When BaSrZr2O6 (P4/mmm) (+1.2% biaxial strain in the (001) plane) is calculated with LDA (remark: doubtful), the directional harmonic mean hole mass ⟨1/m<sub>h</sub>*⟩⁻¹ is 1.237 m₀.
When TiMoN<sub>2</sub> (P6<sub>3</sub>/mmc) is calculated with PBEsol (remark: without LO-TO splitting), the highest phonon wavenumber at q = 0 (without LO–TO splitting) is 624 cm-1.
When WMoSTe3 (Pmc21) (+2% biaxial strain in the (001) plane) is calculated with rev-vdW-DF2, the conduction-band effective mass is 0.62 m₀.
When LaCuO3 (P4/mmm) is measured, the volume is 11.59 Å³/atom (diffraction). When cubic perovskite LaCuO<sub>3</sub> (optimized from Pm-3m input geometry) is calculated with PBEsol, the average volume per atom is 11.2 Å^3/atom.
When MgLiBi (F-43m) is calculated with PBEsol, the E<sub>f</sub> is -0.29 eV/atom.
When Sr2HfNbO6 (No. 123) (+2.25% uniaxial strain along [001]) is calculated with PBE, the N(E) within ~0.2 eV of E<sub>F</sub> is 0.280 states/eV per atom, the elastic strain energy is 5.968 meV/atom and the σ (uniaxial, tension positive) is 6.192 GPa.
We ran PBE on Cu6MnO8 (R-3m) and found that its N(E) within ~0.4 eV of E<sub>F</sub> is 0.512 states/eV per atom and its degree of spin polarisation around E<sub>F</sub> is 4.61 %.
As measured, unstrained Fe0.5Co0.5 (alloy) has an ordered moment of 2.9 μB (for Fe, neutron diffraction). When CoFe (P-3m1) ((10-10) biaxial strain, ε<sub>∥</sub> = -1.5%, ε<sub>⊥</sub> = 0) is calculated with PBEsol (remark: doubtful), the N(E) within ~0.4 eV of E<sub>F</sub> is 1.332 states/eV per atom, the largest local spin magnetic moment μ<sub>spin</sub> is 1.329 Bohr magnetons, the elastic strain energy is 9.172 meV/atom and the ⟨σ<sub>∥</sub>⟩ (tension positive) is -9.128 GPa.